Simulation summary

## Ti4GaGe7 [C2, monoclinic]
HSE results
density of states N(E) averaged over approximately EF ± 0.4 eV: 0.213 states/eV per atom

## CaHgI2 [R-3m], (11-20) surface, 19.7 Å film
N12 results
CBM depth below vacuum: 2.34 eV

## L12 Fe3Ge, Sb_Ge, 1 in 8
N12 results
remark: doubtful
net spin magnetic moment per cell: 48.7 μ_B

## PtBiS [P213, cubic], (001) face, 9.4 Å film
DFT-LDA results
remark: doubtful: it includes the strain energy of another functional's geometry
specific surface energy: 0.74 J/m2

## WTiSi2C4 [P3m1], (11-20) surface, 4.7 Å film
r²SCAN results
specific surface energy: 2.24 J/m2

## Hf8Sn [I4/mmm, tetragonal]
r2SCAN+SOC results
calculated band gap Eg: 0.00 eV

## rhombohedral Bi [R-3m], K substituting for Bi, 1 in 32
GGA-PBEsol results
density of states N(E) averaged over approximately EF ± 0.4 eV: 0.386 states/eV per atom

## CrAlF6 [R-3, rhombohedral], Hg_Al, 1 in 4
GGA-PBEsol results
net spin magnetic moment per cell: 11 μ_B
largest on-site spin moment: 2.479 μ_B

## La2Sc2Ge2N [I4/mmm], neutral La-on-Sc antisite, 35-atom cell, from the pure elements
r2SCAN-L results
remark: doubtful: it includes the strain energy of another functional's geometry
E_f: 1.63 eV

## ZrNi5B2 [Immm], (100) surface, 5.1 Å film
HSE results
WF: 4.38 eV

## SiGe3O8 [P21212, orthorhombic]
GGA-PBEsol results
cell volume per atom: 14.8 A^3/atom

## TaCo6Al5 [Cmmm], (010) surface, 12.2 Å film
r²SCAN results
remark: doubtful
specific surface energy: 2.08 J/m2

## Rb2NbCl4Br2 [I4/mmm]
r²SCAN results
bulk elastic modulus: 15 GPa

## ZnCu3O4 [Pm-3m, cubic]
GGA-PBEsol results
formation energy per atom: -0.73 eV/atom

## NdTe2 [P4/nmm, tetragonal]
PBEsol+SOC results
net spin moment: 1.05 μ_B/atom

## Fe3Al [I4/mmm, tetragonal], Ga_Al, 1 in 8
BEEF-vdW results
density of states N(E) averaged over approximately EF ± 0.4 eV: 0.925 states/eV per atom
DOS spin polarization near EF: -37.31 %
net spin magnetic moment per cell: 46.93 μ_B
largest on-site spin moment: 2.358 μ_B

## Nb5Ru6Pd [Immm, orthorhombic]
PET-OMat-S (machine-learned potential) results
G_Hill: 71.15 GPa
aggregate Young's modulus Y (VRH): 193.1 GPa
VRH Poisson's ratio: 0.357
polycrystalline longitudinal sound velocity: 5.586 km s⁻¹
transverse elastic wave velocity in the polycrystal: 2.635 km s⁻¹
Debye temperature (elastic): 351.1 K

## LuVO3 perovskite, (001) face, 7.7 Å film
WC results
remark: doubtful: it includes the strain energy of another functional's geometry
specific surface energy: 1.65 J/m2

## CaAu2In [Fm-3m], Hg substituting for Au, 1 in 16
rMS-RPBEl results
remark: doubtful: it includes the strain energy of another functional's geometry
substitutional energy: 0.28 eV

## In7P3As4 [Imm2, orthorhombic]
GW (G0W0 from r2SCAN) results
calculated widest band gap in the vicinity of the Fermi level: 0.683 eV
calculated E_LUMO − E_HOMO: 0.683 eV

## LaCr4Cu3O12 [Im-3, cubic]
GGA-PBEsol results
density of states N(E) averaged over approximately EF ± 0.4 eV: 0.433 states/eV per atom
DOS spin polarization near EF: 66.11 %
largest on-site spin moment: 1.760 μ_B
experimental value: ordered moment = 1.6 μB (for Cr, 5 K, neutron powder diffraction)

## Hf3Ti2C5 [Immm, orthorhombic]
GGA-PBEsol results
formation energy per atom: -0.94 eV/atom

## LaRh2GaGe [I4mm, tetragonal], Cu_Ga, 1 in 5
PET-OMat-S (machine-learned potential) results
substitutional energy: 1.27 eV

## MoInO4 [P21/c, monoclinic]
DFT-LDA results
calculated band gap Eg: 0.00 eV